compound, symmetry, system, theory, remark, result, measured
3R-WS2, -, under an applied pressure of 4.5 GPa, PBE+D3(BJ), -, mean atomic volume 16.3 Å3/atom, WS2 (R3m) at ambient pressure: volume 17.74 Å³/atom (diffraction)
brannerite-type MnV2O6, #12, -, PBEsol+U, -, max. atomic spin moment ms 4.404 μB, -
hexagonal zirconium nitride (ZrN), #194, -, r2SCAN, -, calculated energy gap 0.00 eV, "ZrN (NaCl type, Fm-3m): band gap 0 eV (a metal, no gap)"
hexagonal tantalum ruthenium carbide (TaRuC2), #174, -, PBEsol, -, mean atomic volume 11.0 Å3/atom, -
rhombohedral ordered CdS0.5Se0.5, #160, -, MACE-MPA-0+D3(BJ) (machine-learned potential), -, mean atomic volume 27.1 Å3/atom, -
monoclinic tantalum vanadium oxide (TaVO5), #8, under uniaxial strain of +4.5% in the [100] direction, PET-OMAD-S (machine-learned potential), -, mean atomic volume 13.0 Å3/atom, unstrained TaVO5 (Pnma): volume 16.19 Å³/atom (diffraction)
monoclinic yttrium scandium aluminum nitride (YSc2AlN4), #6, -, PET-OMAD-S (machine-learned potential), -, bulk modulus K 145 GPa, -
C15 ZrMo2, -, "(001)-plane biaxial strain: +1.6%, cell clamped out of plane", EAM (force field), without LO-TO splitting, highest phonon wavenumber at q = 0 (without LO–TO splitting) 291 cm^-1, -
IrCoAl2, Fm-3m, -, PET-OMat-S (machine-learned potential), -, E_f -0.79 eV atom⁻¹, -
In2CS, R3m, -2% biaxial strain in the (0001) plane, PBEsol, -, mean atomic volume 20.0 Å3/atom, -
VAu4, I4/m, -, SevenNet-l3i5 (machine-learned potential), -, mean atomic volume 17.4 Å3/atom, -
rhombohedral Cs4TiGeCl12, #166, under an applied pressure of 8 GPa, r²SCAN+D3(BJ), -, mean atomic volume 23.0 Å3/atom, -
orthorhombic iridium vanadium niobium oxide (IrV2NbO8), #65, -, PBEsol, -, E_f -2.17 eV atom⁻¹, -
Sn4PtSe10, P-3m1, +1% uniaxial strain along [11-20], r²SCAN+rVV10, -, mean transverse normal strain -0.373 %, -
SnSi3, P-4m2, -, MACE-MPA-0 (machine-learned potential), -, VRH shear modulus G 31.84 GPa; VRH Young's modulus 83.55 GPa; C11 119.9 GPa; C12 41.74 GPa; C13 59.28 GPa; C33 107.0 GPa, -
beta-quartz SiO2, -, under an applied pressure of 4 GPa, PET-OMat-S (machine-learned potential), -, enthalpy difference with respect to the P41212 structure 11.95 meV/atom, -
rhombohedral ordered Ge2.5Si0.5N4, #166, -, RPBE, -, conduction-band effective mass 0.21 mₑ, -
cubic Al3BP4, #215, -, r²SCAN+D4, -, lowest q = 0 optical phonon frequency ν_opt (minus sign if imaginary) 166.6 cm^-1; mean electronic dielectric constant ε∞ 8.329, -
cubic ordered Ta0.5Nb0.5V2, #216, -, r2SCAN, doubtful: it includes the strain energy of another functional's geometry, E_f -0.08 eV atom⁻¹, -
tetragonal intermetallic IrCo2NiCu4, #123, keeping the IrCo2NiAl4 lattice, PBEsol, -, mean distance to the closest neighbouring atom 2.480 Å; average of the 14 shortest interatomic distances from the Cu site 2.662 Å, -
hexagonal Sn, #194, -, r2SCAN, -, calculated density 5.578 g/cm3; mean distance to the closest neighbouring atom 2.838 Å; lattice parameter a 4.635 Å; c lattice constant 15.20 Å; average of the 4 shortest interatomic distances from the Sn site 2.842 Å, "Sn (white tin (tetragonal), I41/amd): density 7.31 g/cm³"
In3Al3N4As2, P3m1, "+1.5% biaxial strain in the (0001) plane, other dimensions held", LAK, -, density of states N(E) averaged over approximately EF ± 0.4 eV 0.044 states/eV per atom, -
indium phosphide (InP), -, -, GFN1-xTB (tight binding), -, mean atomic volume 26.7 Å3/atom, volume 25.41 Å³/atom (diffraction)
Ga2SeTe2, -, "2D sheet, keeping the Sc2SeTe2 lattice", PBE, -, electron work function 5.04 eV, -
TeMoO6, P4/mbm, -, PBEsol, doubtful: it includes the strain energy of another functional's geometry, E_f -1.41 eV atom⁻¹, -
monoclinic ordered Ta0.5Nb0.5N, #12, under an applied pressure of 1.5 GPa, r2SCAN, -, lattice parameter a 10.34 Å; unit-cell parameter b 3.091 Å; c lattice constant 5.451 Å; calculated density 11.64 g/cm3; mean distance to the closest neighbouring atom 2.139 Å; shortest Ta nearest-neighbour distance 2.065 Å, -
orthorhombic calcium strontium titanium oxide (CaSrTi2O6), #38, (001) in-plane biaxial strain of -1%, PBEsol, -, reciprocal of the direction-averaged inverse hole effective mass 1.218 mₑ; E(ε) − E(0) 2.647 meV/atom; average of the two in-plane principal stresses (tension taken as positive) -3.688 GPa, -
cubic barium zirconium titanium oxide (Ba2ZrTiO6), #225, -, SCAN, -, mean atomic volume 13.7 Å3/atom, -
tetragonal indium gallium aluminum nitride (InGa3Al2N6), #115, (001) in-plane biaxial strain of +1.5%, PBE, -, E(ε) − E(0) 3.717 meV/atom; average of the two in-plane principal stresses (tension taken as positive) 3.253 GPa, -
dolomite-type MgCdC2O6, R-3, -, PBE+D3(BJ), -, conduction-band effective mass 0.90 mₑ, -
GePb3, P-4m2, -, r2SCAN, -, density of states N(E) averaged over approximately EF ± 0.2 eV 0.238 states/eV per atom; mean magnitude of the group velocity on the Fermi surface 7.008 10⁵ m/s, -
cubic magnesium zinc scandium oxide (MgZnSc4O8), #216, -, rigid-ion Morse (force field), -, bulk modulus K 163 GPa, -